DFT results

[DFT (LDA)] alpha-cristobalite-like CO2, -2.4% biaxial strain in the (001) plane: theoretical VBM–CBM gap = 6.51 eV
[DFT-PBE] Sr2BiNbO6 in P4/mmm, on the lattice of Ba2BiNbO6: theoretical VBM–CBM gap = 0.00 eV
[B3LYP] Sc2Ge2Te5 in P-3m1, -1% biaxial strain in the (0001) plane: theoretical VBM–CBM gap = 1.53 eV
[LAK] B11 TiAg in P4/nmm: theoretical VBM–CBM gap = 0.00 eV
[GW (G0W0@PBE)] rock-salt PbSe in Fm-3m, +1.6% biaxial strain in the (110) plane: theoretical VBM–CBM gap = 0.52 eV [experiment: unstrained PbSe (rocksalt, Fm-3m): band gap 0.26 eV (direct)]
[PW91] Mg5Pb in R32: theoretical VBM–CBM gap = 0.00 eV
[DFT-r2SCAN] Ga2B3N3P2 in Cm: theoretical VBM–CBM gap = 1.41 eV
[DFT-PBEsol] PdIn in Pm-3m, -3% uniaxial strain along [110], other dimensions held: theoretical VBM–CBM gap = 0.00 eV [experiment: unstrained PdIn (B2, Pm-3m): band gap 0 eV (a metal, no gap)]
[r2SCAN+D3(BJ)] H2CuSiO4 in Pm: theoretical VBM–CBM gap = 1.35 eV [experiment: H2CuSiO4 (rhombohedral dioptase, hexahydrate, R-3): band gap 3.8 eV (powder, 300 K, UV-VIS reflectance)]
[PBE+D3(BJ)] Mo2SSe3 in P3m1, +1.5% biaxial strain in the (0001) plane: theoretical VBM–CBM gap = 0.59 eV
[DFT-PBEsol] Pb2AsNbO6 in Pmm2: theoretical VBM–CBM gap = 0.00 eV
[DFT-PBEsol] GaSe, sheet: theoretical VBM–CBM gap = 2.09 eV
[AM05] Mo3GeSi5 in Cm: theoretical VBM–CBM gap = 0.00 eV
[GW (G0W0@PBE)] Ge2SSe in P21/m: theoretical VBM–CBM gap = 1.23 eV [experiment: Ge2SSe (alloy, Pnma): band gap 1.28 eV (optical absorption)]
[DFT-PBE] ZnSe in P4/nmm, +3% biaxial strain in the (001) plane, other dimensions held: theoretical VBM–CBM gap = 1.29 eV [experiment: unstrained ZnSe (phase not stated): band gap 2.8 eV (77 K)]
[DFT-PBE] TiHfS2Se2, sheet: theoretical VBM–CBM gap = 0.00 eV
[LDA (VWN)] 3R graphite (C): theoretical VBM–CBM gap = 0.00 eV [experiment: C (diamond, Fd-3m): band gap 5.45 eV (298 K)]
[PBE+D3(BJ)] GaP, on the lattice of InP: theoretical VBM–CBM gap = 0.00 eV [experiment: unstrained GaP (zincblende, F-43m): band gap 2.25 eV (indirect)]
[PBE0@PBE] SnSi2O6 in C222: theoretical VBM–CBM gap = 5.76 eV
[SCAN] Mn2PtNi9 in P4/mmm: theoretical VBM–CBM gap = 0.00 eV
[DFT (LDA)] ZrTaN2 in P-6m2, -2.25% uniaxial strain along [11-20]: theoretical VBM–CBM gap = 0.00 eV
[HSE06@PBE] MgGeN2 in P3m1: theoretical VBM–CBM gap = 1.50 eV [experiment: MgGeN2 (Pna21): band gap 4.28 eV (film, optical transmittance)]
[DFT-HSE06] Mg3Si2GeN6 in P31m: theoretical VBM–CBM gap = 2.28 eV
[DFT-PBEsol] La2Pd4Ga3Al3 in P6/mmm, +1% biaxial strain in the (10-10) plane: theoretical VBM–CBM gap = 0.00 eV
[DFT-PBE] Ta3Nb3Si4 in Amm2, +0.8% biaxial strain in the (001) plane: theoretical VBM–CBM gap = 0.00 eV
[AM05] TaNb2CP2 in Cm: theoretical VBM–CBM gap = 0.00 eV
[DFT-PBEsol] In2Al3Sb2As3 in R3m: theoretical VBM–CBM gap = 0.00 eV
[DFT-r2SCAN] Ta2Nb2CN3 in I4/mmm, +3% biaxial strain in the (001) plane, other dimensions held: theoretical VBM–CBM gap = 0.00 eV
[HSE06@PBE] Ag3Br2I in I4/mmm: theoretical VBM–CBM gap = 1.61 eV
[DFT-PBE] NaNO3 in R32, +6.75% shear strain between [1-100] and [0001]: theoretical VBM–CBM gap = 2.85 eV
[DFT-HSE06] CuScSn2O6 in R3, on the lattice of CuAlSn2O6: theoretical VBM–CBM gap = 1.75 eV
[PBE+D3] Ge2CO2 in I-4m2: theoretical VBM–CBM gap = 1.38 eV